First-principles data

According to LAK, Ge2Bi2Te5 in P1 (P1 order with 44% unlike pairs) has a calculated band gap Eg of 0.6 eV.
According to GLLB-SC, CO2 in P42/mnm (at 2 GPa) has a calculated band gap Eg of 10.9 eV.
According to DFT-HSE06, Zn3Se2S in Pm has a calculated band gap Eg of 2.7 eV.
According to DFT-PBEsol, MgVF6 in C2/m (C2/m order with 56% unlike pairs) (remark: doubtful: the gap is so narrow that the bands may be crossed or inverted) has a calculated band gap Eg of 0.0 eV.
According to DFT (LDA), Ga8Se5S3 in P3m1 has a calculated band gap Eg of 1.0 eV.
According to DFT-HSE06, AuIn2 in I4/mcm has a calculated band gap Eg of 0.0 eV. In experiments on AuIn2 (Fm-3m), the band gap is 0 eV (a metal, no gap).
According to DFT-HSE06, Cd2In3MnS8 in R-3m (on the lattice of Mg2In3MnS8) has a calculated band gap Eg of 0.0 eV.
At the DD-RSH-CAM level, C9H9NO2 in P-1 (+2.4% biaxial strain in the (001) plane, other dimensions held) shows a calculated band gap Eg of 5.8 eV.
According to DFT (LDA), Cs4Tl4Te4SeS in P-1 (-1.5% biaxial strain in the (001) plane) has a calculated band gap Eg of 0.0 eV.
According to DFT-HSE06, Ga2Al2P3Sb in R3m has a calculated band gap Eg of 0.8 eV.
At the DFT-r2SCAN level, CuIn2S4 in I-4 shows a calculated band gap Eg of 0.0 eV.
At the DFT-HSE06 level, half-Heusler TiNiGe in F-43m (+2.4% uniaxial strain along [111]) shows a calculated band gap Eg of 0.8 eV.